## MoS3, sheet
DFT (PBEsol) results
ionization potential: 6.10 eV

## InN [F-43m], at 4.5 GPa
r2SCAN+D3(BJ) results
volume: 15.0 Å³ per atom
observed: InN (P63mc) at ambient pressure: volume = 15.39 Å³/atom (diffraction)

## ordered MoS₀.₂₅Se₁.₇₅ [P3m1], -1.5% isotropic strain within the (0001) plane
GFN1-xTB (tight binding) results
remark: doubtful: it relaxed to a cell whose proportions differ from the given one's by over 8%
hole mass (harmonic mean over directions): 1.514 m_e
energy relative to the unstrained cell: 4.492 meV/atom
mean in-plane stress, positive in tension: -2.476 GPa

## AgHgBiS₃ [Cc]
DFT-LDA results
theoretical band gap: 0.74 eV

## Lu2ScAlO6 [I4/m]
DFT (PBEsol) results
volume: 10.9 Å³ per atom

## Sr₂BiNbO₆ [Pmm2]
TPSS results
volume: 17.3 Å³ per atom

## Sc₅Al₂N₇ [C2/m]
r2SCAN meta-GGA results
hole mass (harmonic mean over directions): 0.405 m_e

## YAgSTe [Pmm2]
r2SCAN meta-GGA results
volume: 25.9 Å³ per atom